Simulation summary

At the PBEsol level, zinc blende BeS (+0.5% axial strain in the [110] direction) shows a longitudinal speed of sound in a polycrystal of 8.763 km/s, a transverse speed of sound in a polycrystal of 5.241 km/s and an elastic Debye temperature of 713.3 K.
As measured, KF (Fm-3m) has a longitudinal speed of sound of 4.64 km/s (298 K), a transverse speed of sound of 2.571 km/s (rock salt, 295 K, Hill average of single-crystal constants, ultrasonic pulse) and a Debye temperature of 336 K (measured at about half the Debye temperature). According to PET-OMAD-S (machine-learned potential), carobbiite (KF) has a longitudinal speed of sound in a polycrystal of 4.628 km/s, a transverse speed of sound in a polycrystal of 2.636 km/s and an elastic Debye temperature of 328.6 K.
As measured, unstrained AlAs (F-43m) has a longitudinal speed of sound of 5.7 km/s (approximate, derived from GaAs/AlAs superlattice line frequencies with elastic model, along growth axis, Raman folded acoustic phonons). As measured, unstrained AlAs (sphalerite, F-43m) has a Debye temperature of 417 K. According to PBEsol, zinc-blende AlAs (F-43m) (+1% uniaxial strain along [111]) has a longitudinal speed of sound in a polycrystal of 5.783 km/s, a transverse speed of sound in a polycrystal of 3.280 km/s and an elastic Debye temperature of 382.0 K.
In the lab, unstrained SiO2 (amorphous) shows a longitudinal speed of sound of 5.95 km/s and a transverse speed of sound of 3764 m/s (293 K, fused silica). In the lab, unstrained SiO2 (α-quartz, P3121) shows a Debye temperature of 558 K (low-temperature limit). According to PBEsol, beta-cristobalite SiO2 (I-42d, no. 122) ((110) plane strained biaxially by -1.5%) has a longitudinal speed of sound in a polycrystal of 5.233 km/s, a transverse speed of sound in a polycrystal of 3.482 km/s and an elastic Debye temperature of 462.6 K.
Experiment gives unstrained AlP (F-43m) a Debye temperature of 687 K (300 K). At the PBEsol level, cubic AlP ((001) plane strained biaxially by -1%) shows a longitudinal speed of sound in a polycrystal of 7.984 km/s, a transverse speed of sound in a polycrystal of 4.391 km/s and an elastic Debye temperature of 534.8 K.
At the PET-OMAD-S (machine-learned potential) level, L12 InAg3 (under 5 GPa) shows a longitudinal speed of sound in a polycrystal of 3.875 km/s, a transverse speed of sound in a polycrystal of 1.597 km/s and an elastic Debye temperature of 209.7 K.
According to LDA, cubic Al4As3P (P-43m, no. 215) has a longitudinal speed of sound in a polycrystal of 6.267 km/s, a transverse speed of sound in a polycrystal of 3.512 km/s and an elastic Debye temperature of 416.8 K.
According to MACE-MPA-0 (machine-learned potential), β-GaCo has a longitudinal speed of sound in a polycrystal of 5.598 km/s, a transverse speed of sound in a polycrystal of 2.925 km/s and an elastic Debye temperature of 426.0 K.
In the lab, unstrained AlSb (F-43m) shows a longitudinal speed of sound of 4.91 km/s, a transverse speed of sound of 2.84 km/s and a Debye temperature of 292 K (referred to 0 K). At the PBEsol level, AlSb ((001) plane strained biaxially by +1%) shows a longitudinal speed of sound in a polycrystal of 4.644 km/s, a transverse speed of sound in a polycrystal of 2.631 km/s and an elastic Debye temperature of 282.1 K.
According to PBEsol, rhombohedral AlScN2 (R3m, no. 160) (+0.5% axial strain in the [1-100] direction) has a longitudinal speed of sound in a polycrystal of 8.469 km/s, a transverse speed of sound in a polycrystal of 4.114 km/s and an elastic Debye temperature of 595.4 K.
When RbF (Fm-3m) is measured, the longitudinal speed of sound is 3.42 km/s (rock salt, polycrystal), the transverse speed of sound is 1.82 km/s (rock salt, polycrystal) and the Debye temperature is 212 K (NaCl structure, 298 K, from elastic constants). According to PBE, rock-salt RbF (Fm-3m) has a longitudinal speed of sound in a polycrystal of 3.423 km/s, a transverse speed of sound in a polycrystal of 1.905 km/s and an elastic Debye temperature of 220.2 K.
At the PBEsol level, trigonal HfSiC2 (P3m1, no. 156) (-0.8% axial strain in the [1-100] direction) shows a longitudinal speed of sound in a polycrystal of 5.863 km/s, a transverse speed of sound in a polycrystal of 2.863 km/s and an elastic Debye temperature of 407.2 K.
Measurements on unstrained GeO2 (rutile, P42/mnm) find a longitudinal speed of sound of 8.56 km/s (298 K) and a transverse speed of sound of 4.85 km/s (polycrystal). Measurements on unstrained GeO2 (tetragonal, P42/mnm) find a Debye temperature of 870 K. At the PBEsol level, rutile GeO2 ((100) plane strained biaxially by +4.5%) shows a longitudinal speed of sound in a polycrystal of 7.644 km/s, a transverse speed of sound in a polycrystal of 4.495 km/s and an elastic Debye temperature of 692.4 K.
According to PBEsol, trigonal GaInN2 (P3m1, no. 156) ((0001) plane strained biaxially by +1.2%) has a longitudinal speed of sound in a polycrystal of 6.061 km/s, a transverse speed of sound in a polycrystal of 3.294 km/s and an elastic Debye temperature of 458.6 K.
At the PET-OMAD-S (machine-learned potential) level, Cu3Au-type SnPd3 (lattice parameters set to Pd3Pb values) shows a longitudinal speed of sound in a polycrystal of 4.124 km/s, a transverse speed of sound in a polycrystal of 2.109 km/s and an elastic Debye temperature of 276.4 K.
According to PBEsol, cubic Na2S ((001) plane strained biaxially by -2%) has a longitudinal speed of sound in a polycrystal of 5.496 km/s, a transverse speed of sound in a polycrystal of 3.120 km/s and an elastic Debye temperature of 367.4 K.
According to PBEsol, cubic Be2C (Fm-3m, no. 225) ((001) plane strained biaxially by +1.6%) has a longitudinal speed of sound in a polycrystal of 14.10 km/s, a transverse speed of sound in a polycrystal of 9.565 km/s and an elastic Debye temperature of 1633 K.
Experimentally, PbSe (Fm-3m) has a longitudinal speed of sound of 3220 m/s (NaCl type), a transverse speed of sound of 1760 m/s, or 1.76 km/s (NaCl type) and a Debye temperature of 138 K (200 K, calorimetric). At the PET-OMAD-S (machine-learned potential) level, rock salt PbSe (Fm-3m, no. 225) shows a longitudinal speed of sound in a polycrystal of 3.027 km/s, a transverse speed of sound in a polycrystal of 1.609 km/s and an elastic Debye temperature of 175.4 K.
According to MACE-MPA-0 (machine-learned potential), antiperovskite K3OI has a longitudinal speed of sound in a polycrystal of 3.475 km/s, a transverse speed of sound in a polycrystal of 2.020 km/s and an elastic Debye temperature of 210.3 K.
Experiment gives unstrained BAs (zincblende, F-43m) a Debye temperature of 800 K. According to PBEsol, cubic BAs (F-43m) (+1.6% uniaxial strain along [001]) has a longitudinal speed of sound in a polycrystal of 7.649 km/s, a transverse speed of sound in a polycrystal of 4.942 km/s and an elastic Debye temperature of 675.1 K.
Measurements on FeSi (B20, P213) at ambient pressure find a Debye temperature of 680 K (from elastic constants). At the PET-OMAD-S (machine-learned potential) level, ε-FeSi (P2_13, no. 198) (under 16 GPa) shows a longitudinal speed of sound in a polycrystal of 8.535 km/s, a transverse speed of sound in a polycrystal of 4.760 km/s and an elastic Debye temperature of 732.1 K.
At the PBEsol level, B2 WMo (Pm-3m, no. 221) shows a longitudinal speed of sound in a polycrystal of 5.752 km/s, a transverse speed of sound in a polycrystal of 3.091 km/s and an elastic Debye temperature of 411.9 K.
In the lab, NbC (Fm-3m) shows a Debye temperature of 790 K (calorimetric, T³ term of the low-temperature heat capacity). According to PET-OMAD-S (machine-learned potential), rock salt NbC (Fm-3m, no. 225) has a longitudinal speed of sound in a polycrystal of 7.492 km/s, a transverse speed of sound in a polycrystal of 4.117 km/s and an elastic Debye temperature of 613.9 K.
According to SevenNet-0 (machine-learned potential), B2 AlRu (Pm-3m) has a longitudinal speed of sound in a polycrystal of 5.697 km/s, a transverse speed of sound in a polycrystal of 2.713 km/s and an elastic Debye temperature of 380.6 K.